vdW-DF3-opt2 predicts that Li$_{2}$ClBr (space group P-4m2) (P = 2 GPa) has a V/N of 20.8 Å3/atom.
r2SCAN+D3(BJ) predicts that γ-InSe (space group R3m) (-1% uniaxial strain along [1-100]) has a V/N of 29.4 Å3/atom.
r2SCAN+D3(BJ) predicts that β-TeO$_{3}$ (+1.6% [0001] uniaxial strain) has a V/N of 11.4 Å3/atom. As measured, unstrained TeO3 (R-3c) has a volume of 11.35 Å³/atom (diffraction).
HSE03 predicts that ScInO2 (space group P63/mmc) has a V/N of 14.0 Å3/atom.
HSE06 predicts that Ge$_{5}$SSe$_{2}$Te$_{2}$ (space group R3m) has a V/N of 24.4 Å3/atom.
HISS predicts that the barium cadmium oxide BaCd$_{3}$O$_{4}$ (space group Cmmm) has a V/N of 17.8 Å3/atom.
PBEsol predicts that B20 MnSi (space group P213) has a V/N of 11.2 Å3/atom. Measurements on it find a volume of 11.82 Å³/atom (diffraction).
vdW-DF3-opt2 gives the scandium aluminum silicide Sc$_{3}$AlSi$_{2}$ (space group Immm) a V/N of 18.6 Å3/atom.